Simulation summary

With HSE06, we obtain for Ba₂S₄Si (space group Ama2) a calculated lowest direct bandgap of 4.329 eV. Calculations on CdMgS₃Zn (space group P6₃mc) with PBEsol (remark: without LO-TO splitting) yield a highest Γ-point phonon frequency of 392 cm-1. Calculations on NiTa₅ (space group C2/m) with PBEsol yield a minimum optical phonon frequency ω_min at the Γ point (imaginary modes negative) of 101.4 cm-1. Calculations on Sb2CrO2Te3 (space group I4/mmm) with r²SCAN yield a calculated band gap of 0.00 eV. With PBEsol, we obtain for Ag₄InLa (space group F4̄3m) a minimum optical phonon frequency ω_min at the Γ point (imaginary modes negative) of 48.15 cm-1. Calculations on SiTi₃ (space group Pm3̄m) with PET-OMat-S (machine-learned potential) yield a volume per atom of 15.5 Å3/atom. Calculations on Cs₃F₃O₃Te (space group R3) with PBEsol yield a bulk elastic modulus of 31 GPa. With BEEF-vdW, we obtain for Cu₂GeP₄Sn (space group I4̄) a calculated band gap of 0.00 eV. Calculations on AsRhS (space group Pca2₁) with r²SCAN yield a ΔHf of -0.76 eV/atom. Calculations on AgCuIn (space group I4mm) ((100) biaxial strain, ε = -1.5%) with PET-MAD-S 1.6 (machine-learned potential) (remark: without LO-TO splitting) yield a highest Γ-point phonon frequency of 167 cm-1. With PBEsol, we obtain for IrMnNbRu (space group F4̄3m) ((111) biaxial strain, ε = +1%) a magnetization M of 1.19 Bohr magnetons per atom. Calculations on InGaSb2 (space group P3m1) with HSE06 (remark: doubtful: it includes the strain energy of another functional's geometry) yield a ΔHf of -0.22 eV/atom. Calculations on ordered Ge₀.₆₈₇₅Sn₀.₃₁₂₅ (space group P3m1) with HSE06 yield a calculated band gap of 0.00 eV. Calculations on MgPb₅SSe₅ (space group P2/m) ((001) biaxial strain, ε = +4.5%) with HSE06 yield a cell parameter a of 7.745 Å, a b lattice parameter of 4.452 Å, a lattice constant c of 10.00 Å, a ρ of 7.162 g/cc, an average nearest-neighbor distance ⟨dNN⟩ of 2.924 Å and a shortest S–neighbor distance in the first coordination shell of 2.892 Å. With HSE06, we obtain for RhZnZr (space group P4/nmm) a near-Fermi-level density of states (DOS, window half-width ≈ 0.4 eV) of 0.447 states/eV per atom. Calculations on Fe2CoPtNi2 (space group P4mm) (-2.4% biaxial strain in the (110) plane, other dimensions held) with optB88-vdW yield a magnetization M of 1.40 Bohr magnetons per atom. Calculations on AlB2-type B₂Nb with PET-OMat-S (machine-learned potential) yield a ΔHf of -0.69 eV/atom. Experimentally, it has a formation enthalpy of -251 kJ/mol (298 K). With PBEsol, we obtain for CuP₃Si₂ (space group Imm2) (remark: without LO-TO splitting) a highest Γ-point phonon frequency of 516 cm-1. With LDA (VWN), we obtain for LiSTeY (space group P3m1) an electron effective mass of 0.84 m_e. Calculations on AuBa₄Cu₃ (space group P6̄m2) with HSE06 yield a longitudinal acoustic velocity (polycrystalline average) of 2.343 km/s, a polycrystalline transverse sound velocity of 1.251 km/s and a θD from the mean sound velocity of 123.4 K. Calculations on As₄MoTa₃ (space group C2) with PET-OMAD-S (machine-learned potential) (remark: without LO-TO splitting) yield a highest Γ-point phonon frequency of 282 cm-1. With r²SCAN, we obtain for rhombohedral Al4C3 (space group R-3m) (+2.4% uniaxial strain along [11-20]) a volume per atom of 11.6 Å3/atom. In the lab, unstrained Al4C3 (R-3m) shows a volume of 11.42 Å³/atom (diffraction). Calculations on AgMn2GaTe4 (space group I-42m) with r²SCAN yield a ΔHf of -0.47 eV/atom. With HSE06, we obtain for AuGa (space group P2₁/m) (using the AuSn cell parameters) a near-Fermi-level density of states (DOS, window half-width ≈ 0.2 eV) of 0.314 states/eV per atom and a mean Fermi speed of 10.26 10⁵ m/s. Calculations on AsNaSn (space group P3m1) with PET-MAD-S 1.6 (machine-learned potential) (remark: without LO-TO splitting) yield a highest Γ-point phonon frequency of 220 cm-1. Calculations on CdPbSe₂Te₂Zn₂ (space group Cm) with r²SCAN (remark: doubtful: this method may have relaxed the cell to another structure than the given one) yield a calculated lowest direct bandgap of 1.518 eV. With LDA, we obtain for alpha-SSn ((100) biaxial strain, ε = -1%) a strain-induced change in total energy of 1.455 meV/atom and an average in-plane stress (σxx + σyy)/2 (tensile > 0) of -1.038 GPa. With vdW-DF2, we obtain for AlInSbBi (space group Pmm2) a ΔHf of -0.14 eV/atom. Calculations on Al₂MgSrZn₂ (space group P3̄m1) with PBEsol+D3(BJ) yield a ΔHf of -0.17 eV/atom. With r²SCAN, we obtain for CdZn2HgSTe3 (space group Amm2) a ΔHf of -0.50 eV/atom. Calculations on Hf₃Nb₅Ru₄ (space group I4/mmm) with MACE-MPA-0 (machine-learned potential) yield a shear modulus (VRH average) of 58.08 GPa, an E_VRH of 159.7 GPa, a highest phonon frequency at q = 0 for the cell used in the calculation of 227.3 cm-1, an enthalpy of mixing ΔH_mix from the P4/mmm end members Hf₂Ru and Nb₂Ru of 42.52 meV/atom, a Hill-averaged Poisson ratio of 0.375 and a longitudinal acoustic velocity (polycrystalline average) of 5.091 km/s. With OFR2, we obtain for CoW (space group P4/mmm) a volume per atom of 12.7 Å3/atom.